Computed values

compound & symmetry & method & remark & result & measured \\
\hline
BiSbTe$_2$S & R3m & HSE06+D3 & - & computed band gap 0.38 eV & - \\
ZrGeTe$_4$ & Cmc2$_1$ & HSE06+D3 & - & computed band gap 0.56 eV & optical gap 0.5 eV (roughly, an indirect gap, at room temperature, from a Tauc plot, on bulk flakes) \\
Li$_3$Nb$_3$TeO$_{12}$ & P1 & r²SCAN & - & density 4.94 g/cm³; energy above competing phases 10 meV/atom; cohesive energy 5.60 eV/atom & - \\
CaCu$_6$Ge$_2$ & P4/mmm & r2SCAN, for the best-conducting or the mean polarisation & above a zero of ε1 at 3.20 eV that is too damped to count & energy of the lowest plasmon for the best-conducting or the mean polarisation 14.64 eV & - \\
kappa-phase Zr$_9$Mo$_4$Co & - & r2SCAN, for the best-conducting or the mean polarisation & - & energy of the lowest plasmon for the best-conducting or the mean polarisation 18.98 eV & - \\
CuNbO$_3$ & C2/m & r2SCAN+U+rVV10 & - & formation energy -2.21 eV per atom & - \\
half-Heusler MgNiSb & - & r2SCAN, from the optical spectrum & - & plasma energy of the free electrons 5.88 eV & - \\
La$_5$Sn$_4$ & Cmce & r²SCAN & - & density 6.37 g/cm³; energy above competing phases 0 meV/atom; cohesive energy 4.56 eV/atom; states at Fermi level 0.37 per eV per atom & - \\
ScMgMo & P4/nmm & r²SCAN & - & phonon-limited resistivity at 300 K along the best direction in r2SCAN, with any correction for spin-orbit coupling 16.99 μΩ cm & - \\
La$_3$Cu$_3$Bi$_4$ & I$\bar{4}$3d & r²SCAN & - & electronic permittivity by r2SCAN 25.43 & - \\
Sc$_4$GeS$_3$ & I4/mmm & linear response in r2SCAN & - & electron-phonon coupling λ 0.33 & - \\
SnO(SO$_4$) & C2/c & HSE06, of the electrons alone, at long wavelengths & - & birefringence 0.062; refractive index 1.660 & - \\
Cs$_2$Sb$_4$O$_{11}$(110) slab & C2/m & r²SCAN & - & surface energy 0.84 J/m² & - \\
TiVC$_2$ & R$\bar{3}$m & linear response in PBEsol & - & electron-phonon coupling λ 0.48 & - \\
Ag$_2$MgMnO$_4$ & P2/m & HSE06 & - & computed band gap 1.73 eV & - \\
ordered Mg$_{0.2}$Cd$_{0.8}$S(121) slab & I$\bar{4}$ & r²SCAN & may be polar & surface energy 0.70 J/m² & - \\